* HfCoFeSi₂ (space group I4̄m2, No. 119): BLYP density of states within about 0.2 eV of the Fermi level 0.509 states/eV per atom
* copper indium ditelluride (CuInTe₂) (space group I4̄2d, No. 122), Ti_In, 1/10 substitution: DD-PBE0 calculated widest gap near the Fermi level 0.808 eV, calculated gap between filled and empty levels 0.808 eV, net spin moment of the cell 1 μB, largest spin moment on one atom 0.946 μB [observed: undoped CuInTe2 (I-42d): band gap 0.95 eV]
* MoWS₃Se, S_W⁰ in a sheet, 36 atoms per supercell: DFT-HSE06 (remark: doubtful) ionization potential 5.8 eV
* MoWNb₂Si₈ (space group Cmm2, No. 35), V_Si⁰ (next to 4 Nb, 5 Si and 1 W), 36-atom simulation cell, with respect to the elemental phases: MACE-MPA-0 (machine-learned potential) formation energy 2.2 eV
* double perovskite RuLa₂NaO₆, Sr_La, 1/8 substitution: HISS (remark: not the ground state; doubtful: the cells may be in different spin or electronic states, so their differences needn't come from the stated change) calculated widest gap near the Fermi level 1.146 eV, calculated gap between filled and empty levels 0.649 eV
* RuMn₄Ta (space group F4̄3m, No. 216), V_Ru⁰, 24 atoms per supercell: DFT-r2SCAN mean outward shift of the defect site's first shell of neighbours -0.024 Å, largest shift of a host atom 0.033 Å
* La3CuAl3Si2 (space group P-62m): DFT-HSE06 density of states within about 0.4 eV of the Fermi level 0.355 states/eV per atom
* As₃Se₄ (space group R3̄m, No. 166), two-dimensional crystal, N = 2 layers: HISS work function 4.5 eV
* TiFe2Si (space group Fm-3m), (110) surface, 8.0 Å film: DFT-PBEsol work function 4.5 eV
* Bi₂Rh₇NiMg₁₀ (space group I4/mmm, No. 139), dopants on mutually distant sites: DFT-r2SCAN (remark: doubtful) interaction energy of the pair (negative for attraction) 0.000 eV
* Ni₂PtTi₂ (100) surface (space group P4/mbm, No. 127), d_slab = 13.4 Å: DFT (LDA) density of states within about 0.2 eV of the Fermi level 0.753 states/eV per atom
* Mo₂Ta₈NbTi (space group P1̄, No. 2): PET-OMat-S (machine-learned potential) volume 18 Å³ per atom
* GaRuSr₄O₈ (space group Cmmm, No. 65), V_Sr⁰ (site 2 of 2), 28 atoms per supercell: PBEsol+DMFT (remark: not the ground state) largest lasting moment of a d shell in the paramagnet 1.969 μB, largest instantaneous moment of a d shell 2.397 μB
* YTiCu2Pd4 (space group Pmm2): HSE12s calculated band gap 0.0 eV
* Ni₁₂P₅ (space group P1̄, No. 2), Ni_P⁰ (10-fold site), 34-atom cell, P-rich growth conditions: mBEEF (remark: doubtful: it includes the strain energy of another functional's geometry) formation energy 2.8 eV
* Zr4NS, (110) film, about 8 Å thick ({100} on the underlying tetragonal axes): DFT-HSE06 density of states within about 0.2 eV of the Fermi level 0.681 states/eV per atom
* MgVN2 (space group R-3m): SevenNet-0 (machine-learned potential) volume 10 Å³ per atom
* Ga₂CuTi₆ (101̄0) surface (space group P6̄2m, No. 189), d_slab = 12.6 Å: DFT-r2SCAN mean distance to the nearest neighbour 2.626 Å, distance between the film's outermost nuclei 11.13 Å, shortest distance between two atoms 2.493 Å
* Cu₂AuRh (space group P4/mmm, No. 123): DFT-r2SCAN density of states within about 0.2 eV of the Fermi level 0.984 states/eV per atom, mean Fermi velocity 3.089 10⁵ m/s
* Ir₂Ti₂Y, thin (100)-oriented layer, thickness t ≈ 8 Å (ordered-cell indices), Rh substitution at the outermost Ir sites: DFT-HSE06 density of states within about 0.2 eV of the Fermi level 0.502 states/eV per atom, spin polarisation near the Fermi level 19.81 %, largest spin moment on one atom 0.773 μB
* TaW2Mo5 (space group I4/mmm), V substituting for W, 1 in 8: DFT-PBEsol substitution energy -0.3 eV
* IrTaO₄ (space group C2/m, No. 12): DFT-PBEsol lowest optical phonon at the zone centre (negative if imaginary) 53.84 cm⁻¹
* ZrTi3NbN5 (space group R3m), neutral Nb-on-Zr antisite, 40-atom cell, from the pure elements: r2SCAN+SOC (remark: doubtful: it includes the strain energy of another functional's geometry) formation energy 1.1 eV
* Ru₂Y₃Ge₄ (space group C2/m, No. 12): DFT-r2SCAN lattice constant a 10.73 Å, lattice constant b 4.315 Å, lattice constant c 8.145 Å, density 7.089 g/cm³, mean distance to the nearest neighbour 2.607 Å, β of the conventional cell 109.3 °